First-principles data

[r2SCAN] Co₄Mn₃Al intermetallic (Im3̄m, No. 229): net moment = 1.51 μB per atom
[PBE] chromium molybdenum carbide (CrMoC₂) (P4/mmm, No. 123): density of states within about 0.2 eV of the Fermi level = 0.416 states/eV per atom, mean Fermi velocity = 4.227 10⁵ m/s, spin polarisation near the Fermi level = -3.29 %, largest spin moment on one atom = 2.197 μB
[PBE0@PBE] tungsten molybdenum sulfide (W₃MoS₈) (P6̄m2, No. 187): calculated band gap = 2.09 eV [expt.: Mo0.25W0.75S2 (alloy, P63/mmc): optical gap 1.9 eV (1 layer, reflectance contrast at room temperature)]
[revPBE] indium gallium selenide (In₂GaSe₃) (P3̄m1, No. 164): volume = 25.6 Å³ per atom
[GLLB-SC] antifluorite lithium sulfide: calculated band gap = 6.03 eV
[PET-OMat-S+D3(BJ) (machine-learned potential)] kesterite-type CZTS: volume = 19.5 Å³ per atom [expt.: volume 20.02 Å³/atom (293 K, diffraction)]
[PBE] NaLiSb2F12 (R-3m): mean electron mass = 0.98 electron masses
[PET-OMat-S (machine-learned potential)] Fe₃Co₂Pt intermetallic (Cmmm, No. 65): bulk modulus = 173 GPa
[PBEsol] hafnium titanium nitride (Hf₂Ti₃N₅) (C2/m, No. 12), (001) biaxial strain, ε = -1.6%: longest distance from Ti to its first shell of neighbours = 2.174 Å, strain normal to the (001) plane = 1.001 %
[PBEsol] CdBe3S3Se (P3m1) (remark: doubtful): mean electron mass = 0.37 electron masses
[SevenNet-0 (machine-learned potential)] Ru (Fm-3m): shear modulus (Hill average) = 13.24 GPa, Young's modulus (Hill average) = 39.08 GPa, elastic constant C11 = 294.7 GPa, elastic constant C12 = 262.1 GPa, elastic constant C44 = 11.50 GPa, Poisson's ratio (Hill average) = 0.476 [expt.: Ru (P63/mmc): shear modulus 172.6 GPa; Ru (cph, P63/mmc): Young's modulus 417 GPa; Ru (hcp, P63/mmc): Poisson's ratio 0.251]
[PBEsol] Ge1 Si5 (I4̄m2, No. 119), (110)-plane biaxial strain: -1.5%, cell clamped out of plane: lowest optical phonon at the zone centre (negative if imaginary) = 101.2 cm⁻¹
[PBE] tungsten disulfide, ultrathin sheet: electron affinity = 3.87 eV
[GW (G0W0 from PBE)] magnesium zirconate (P4mm, No. 99): calculated band gap = 3.63 eV
[PBE] PdAg₂ intermetallic (Immm, No. 71): longest distance from Ag to its first shell of neighbours = 2.904 Å
[PBE] In1 S1 Sb1 Te2, ultrathin sheet, cell parameters taken from BiSbSTe₂ (remark: doubtful): ionization potential = 5.89 eV
[PBEsol] cubic BTO: energy of formation = -3.26 eV per atom [expt.: BaTiO3 (P4mm): formation enthalpy -397.6 kcal/mol, or -3.448 eV/atom (298 K)]
[PET-MAD-S 1.6 (machine-learned potential)] Ga7 P4 Sb3 (Cm, No. 8), (001) biaxial strain, ε = +0.75%: volume = 23.8 Å³ per atom
[EAM (force field)] TaMo₅ intermetallic (P2/m, No. 10): bulk modulus = 255 GPa
[WC] cobalt disilicide (I4/mmm, No. 139), at 4 gigapascals: calculated band gap = 0.00 eV
[vdW-DF] Al1 As2 In2 P1 (Cm, No. 8), uniaxial [010] strain of +0.8%: calculated smallest direct gap = 1.104 eV
[PBE] cobalt silver bromide (CoAgBr₂) (R3m, No. 160): density of states within about 0.2 eV of the Fermi level = 0.646 states/eV per atom, mean Fermi velocity = 1.555 10⁵ m/s, spin polarisation near the Fermi level = -96.82 %, largest spin moment on one atom = 1.864 μB
[GFN1-xTB (tight binding)] cobalt nickel silicide (Co₃NiSi₈) (Cmmm, No. 65), at 8 gigapascals: volume = 13.2 Å³ per atom
[LDA] tantalum niobium telluride (TaNbTe₄) (P6̄m2, No. 187), (0001) biaxial strain, ε = -2%: density of states within about 0.2 eV of the Fermi level = 1.024 states/eV per atom
[SevenNet-l3i5+D3(BJ) (machine-learned potential)] α-magnesium bismuthide: elastic constant C44 = 13.29 GPa, Poisson's ratio (Hill average) = 0.401, longitudinal speed of sound in a polycrystal = 3.172 km/s, transverse speed of sound in a polycrystal = 1.289 km/s, elastic Debye temperature = 143.9 K [expt.: longitudinal speed of sound 3.12 km/s (polycrystal, resonant ultrasound spectroscopy), transverse speed of sound 1.52 km/s, Debye temperature 175 K (single crystal, calorimetric, T^3 term of low-temperature heat capacity)]
[r2SCAN] Al1 B1 Ga1 N3 (P3m1, No. 156), at 9 gigapascals: change in volume = -3.570 %
[PBE] indium gallium nitride (InGaN₂) (P3m1, No. 156), uniaxial [112̄0] strain of +2%: mean transverse strain = -0.533 %
[r2SCAN+D3(BJ)] copper monotelluride (P6₃/mmc, No. 194): volume = 20.0 Å³ per atom [expt.: CuTe (Pmmn): volume 22.45 Å³/atom (diffraction)]
[PBE] Sn2CdZnO4 (P4/mmm): density of states within about 0.2 eV of the Fermi level = 0.172 states/eV per atom
[rigid-ion Morse (force field)] MgZn4O5 (Imm2): volume = 11.7 Å³ per atom
[GW (G0W0 from PBE)] Ba2ZrTiO6 (Fm-3m), +2% uniaxial strain along [001]: calculated band gap = 3.78 eV [expt.: unstrained Ba2ZrTiO6 (alloy, Pm-3m): band gap 3.3 eV (diffuse reflectance)]
[HSE06] As1 Cl1 Cu1 Ga1 (I2₁2₁2₁, No. 24) (remark: doubtful: the step to a band edge, which was taken from another method's bands, may not hold here): calculated band gap = 1.22 eV